Computed values

When AuEuSb (space group P63/mmc) is calculated with revPBE, the compressional wave velocity vp is 2.88 km/s, the transverse sound speed cT is 1.59 km/s and the Debye temperature is 171 K.
We ran rVV10 on half-Heusler titanium cobalt antimonide and found that its compressional wave velocity vp is 5.66 km/s, its transverse sound speed cT is 3.14 km/s and its Debye temperature is 402 K. Experimentally, it has a longitudinal speed of sound of 5.691 km/s (half-Heusler, ceramic), a transverse speed of sound of 3.237 km/s and a Debye temperature of 416 K (polycrystal, from elastic constants, from speeds of sound).
When Cu (copper) (space group Fm-3m) is calculated with DFT (r2SCAN), the compressional wave velocity vp is 5.10 km/s, the transverse sound speed cT is 2.50 km/s and the Debye temperature is 363 K. Measurements on it find a longitudinal speed of sound of 5.01 km/s (approximate), a transverse speed of sound of 2325 m/s (293 K) and a Debye temperature of 343 K (compiled low-temperature limit).
We ran AM05 on pyrite iron(II) disulfide and found that its compressional wave velocity vp is 8.56 km/s, its transverse sound speed cT is 5.39 km/s and its Debye temperature is 756 K. In experiments on it, the longitudinal speed of sound is 8.1 km/s (pyrite), the transverse speed of sound is 5.05 km/s (pyrite, mean value for mineral) and the Debye temperature is 630 K (cubic, calorimetric).
When TlGaTe2 (thallium gallium telluride) (space group I4/mcm) is calculated with revTPSS, the compressional wave velocity vp is 2.61 km/s, the transverse sound speed cT is 1.55 km/s and the Debye temperature is 163 K. In experiments on it, the Debye temperature is 155 K (TlSe type).
When CeTe3 (space group Cmcm) is calculated with revPBE+D3, the compressional wave velocity vp is 3.48 km/s, the transverse sound speed cT is 1.97 km/s and the Debye temperature is 209 K.
We ran DFT (PBEsol) on A15 IrV3 (space group Pm-3n) and found that its compressional wave velocity vp is 6.34 km/s, its transverse sound speed cT is 3.48 km/s and its Debye temperature is 487 K. In the lab, it shows a Debye temperature of 445 K (A15).
When orthopyroxene-type manganese metagermanate is calculated with DFT (r2SCAN), the compressional wave velocity vp is 5.79 km/s, the transverse sound speed cT is 3.04 km/s and the Debye temperature is 438 K. In the lab, it shows a Debye temperature of 230 K (orthopyroxene (enstatite type), calorimetric, from heat capacity between 15.6 and 29 K). In the lab, MnGeO3 (ilmenite structure, R-3) shows a longitudinal speed of sound of 6.96 km/s (polycrystal) and a transverse speed of sound of 3.61 km/s (polycrystal).
We ran rVV10 on AuGeY (space group P63mc) and found that its compressional wave velocity vp is 3.97 km/s, its transverse sound speed cT is 2.13 km/s and its Debye temperature is 254 K. Experimentally, it has a Debye temperature of 289 K (calorimetric, T^3 term of the low-temperature specific heat).
We ran DFT (PBEsol) on GdRh (space group Pm-3m) and found that its compressional wave velocity vp is 3.73 km/s, its transverse sound speed cT is 1.56 km/s and its Debye temperature is 194 K. In the lab, it shows a Debye temperature of 198 K (CsCl type, polycrystal, calorimetric, heat pulse calorimetry).
When AlB2-type manganese diboride is calculated with DFT (LDA), the compressional wave velocity vp is 9.50 km/s, the transverse sound speed cT is 5.60 km/s and the Debye temperature is 950 K. Measurements on it find a Debye temperature of 630 K (calorimetric, low temperature, acoustic modes only convention, low-temperature heat capacity).
When IrNb3 (space group Pm-3n) is calculated with revPBE, the compressional wave velocity vp is 5.59 km/s, the transverse sound speed cT is 3.01 km/s and the Debye temperature is 382 K. Experimentally, IrNb3 (Pm-3n) has a Debye temperature of 409 K (A15).